{"formula": "LiTaP3O10H", "sg": "C2", "xc": "r2SCAN", "remark": "doubtful: it includes the strain energy of another functional's geometry", "formation energy [eV per atom]": -2.1}
{"formula": "cubic perovskite PZO", "lab value": "C11 180.3 GPa (cubic perovskite, single crystal, paraelectric phase, softened close to the antiferroelectric transition temperature, Brillouin light scattering), C44 71.3 GPa (cubic perovskite, single crystal, paraelectric phase, about 151 K above the antiferroelectric transition, Brillouin light scattering)", "xc": "PBE", "shear modulus (Hill average) [GPa]": 79.97, "Young's modulus (Hill average) [GPa]": 205.2, "elastic constant C11 [GPa]": 295.1, "elastic constant C12 [GPa]": 89.03, "elastic constant C44 [GPa]": 67.45}
{"formula": "zinc-blende InP", "sg": "F-43m", "lab value": "Vickers hardness 406 kgf/mm² (single crystal), longitudinal speed of sound 5.13 km/s, transverse speed of sound 3.08 km/s, Debye temperature 321 K", "xc": "PET-OMat-S+D3(BJ) (machine-learned potential)", "Vickers hardness (empirical estimate) [GPa]": 4.536, "longitudinal speed of sound in a polycrystal [km/s]": 4.686, "transverse speed of sound in a polycrystal [km/s]": 2.519, "elastic Debye temperature [K]": 284.2}
{"formula": "InAlO3", "sg": "R32", "case": "+0.75% uniaxial strain along [0001]", "xc": "PBEsol", "lowest optical phonon at the zone centre (negative if imaginary) [cm⁻¹]": 149.7, "mean electronic relative permittivity": 4.128, "long-wavelength refractive index (mean over directions)": 2.032, "birefringence (extraordinary less ordinary index)": -0.073}
{"formula": "RhNiAl2", "sg": "P4/mmm", "case": "(001)-plane biaxial strain: -1.2%", "xc": "PBEsol", "strain normal to the (001) plane [%]": 1.671}
{"formula": "Sr2CoWS6", "sg": "Fm-3m", "case": "pressure: 8 GPa", "xc": "revTPSS", "largest spin moment on one atom [μB]": 0.885}
{"formula": "FeB2N3", "sg": "R32", "case": "spins alternating (10-10) planes", "xc": "PBEsol", "net magnetic moment [μB per atom]": 0.0}
{"formula": "Sb2STe2", "sg": "Cm", "xc": "revTPSS", "calculated smallest direct gap [eV]": 0.406}
{"formula": "AuAg2CuIn12", "sg": "Pmm2", "xc": "LDA+SOC", "density of states within about 0.4 eV of the Fermi level [states/eV per atom]": 0.357}
{"formula": "Sn3CuO4", "sg": "P4mm", "xc": "rVV10", "calculated band gap [eV]": 0.0}
{"formula": "PtPdSe4", "sg": "P21/c", "xc": "rev-vdW-DF2", "lattice constant a [Å]": 5.924, "lattice constant b [Å]": 7.792, "lattice constant c [Å]": 5.788, "density [g/cm³]": 7.675, "mean distance to the nearest neighbour [Å]": 2.448, "β of the conventional cell [°]": 90.10}
{"formula": "Al5PAs3Sb", "sg": "Imm2", "case": "ε_biax = +2.4% in the (001) plane, all other strains zero", "xc": "PBE", "energy relative to the unstrained cell [meV/atom]": 12.16, "mean in-plane stress, positive in tension [GPa]": 3.231}
{"formula": "LAO (LaAlO3)", "sg": "Imma", "case": "shear strain of +2.25% between the [100] and [010] directions", "lab value": "unstrained LaAlO3 (R-3c): refractive index 2 (at 1240 nm, spectroscopic ellipsometry); unstrained LaAlO3 (phase not stated): electronic permittivity 4", "xc": "PBEsol", "lowest optical phonon at the zone centre (negative if imaginary) [cm⁻¹]": 49.69, "mean electronic relative permittivity": 4.752, "long-wavelength refractive index (mean over directions)": 2.180}
{"formula": "WCr3O8", "sg": "Cmmm", "case": "(001)-plane biaxial strain: -0.8%", "xc": "PBE", "calculated band gap [eV]": 0.0}
{"formula": "HfSnP2Cl2", "sg": "Pm", "xc": "PBE+D3(BJ)", "calculated band gap [eV]": 0.0}
{"formula": "PbSnAs2", "case": "nanosheet", "xc": "PET-OMat-S (machine-learned potential)", "mean in-plane Young's modulus of the sheet [N/m]": 46.82}
{"formula": "BaCaZr2O6", "sg": "Amm2", "case": "on the lattice of BaSrZr2O6", "xc": "PBE0@PBE", "calculated band gap [eV]": 6.0}
{"formula": "wurtzite aluminium phosphide", "sg": "P63mc", "lab value": "AlP (F-43m): electronic permittivity 7.54", "xc": "r²SCAN+D3(BJ)", "lowest optical phonon at the zone centre (negative if imaginary) [cm⁻¹]": 109.8, "mean electronic relative permittivity": 7.373}
{"formula": "TaVO5", "sg": "P2/m", "case": "(001)-plane biaxial strain: +1%", "xc": "PBEsol", "remark": "doubtful", "mean electron effective mass [electron masses]": 1.45}
{"formula": "NbP", "sg": "I41md", "lab value": "C11 350 GPa (tetragonal non-centrosymmetric, single crystal, 77 K, ultrasound pulse-echo), C33 280 GPa (tetragonal, 1.8 K, ultrasound pulse-echo with density)", "xc": "PBEsol", "shear modulus (Hill average) [GPa]": 108.2, "Young's modulus (Hill average) [GPa]": 275.6, "elastic constant C11 [GPa]": 345.9, "elastic constant C12 [GPa]": 168.3, "elastic constant C13 [GPa]": 139.0, "elastic constant C33 [GPa]": 264.7}
{"formula": "ordered K0.5Na0.5Br", "sg": "P-3m1", "case": "at the lattice parameters of KAgBr2", "xc": "r2SCAN", "mean distance to the nearest neighbour [Å]": 3.030, "mean distance from the Na site to its 6 nearest neighbours [Å]": 2.969}
{"formula": "Ti2AlC MAX phase", "sg": "P63/mmc", "case": "pressure: 12 GPa", "xc": "LDA", "remark": "without LO-TO splitting", "highest zone-center phonon frequency [cm⁻¹]": 721}
{"formula": "Mg2SiSe6S", "case": "sheet", "xc": "r2SCAN", "remark": "doubtful", "electron affinity [eV]": 4.7}
{"formula": "CoPd2Si6", "sg": "P-3m1", "xc": "PET-OMat-S (machine-learned potential)", "remark": "without LO-TO splitting", "highest zone-center phonon frequency [cm⁻¹]": 367}